{"formula": "TaLaO4", "sg": "I41/a, #88", "xc": "DFT (PBEsol)", "volume per atom [Å3/atom]": 14, "experimental value": "TaLaO4 (Cmc21): volume 13.63 Å³/atom (diffraction)"}
{"formula": "RaNaSF", "sg": "P4/nmm", "xc": "MS-PBEl", "harmonic mean of the directional hole effective masses [m0]": 1.244}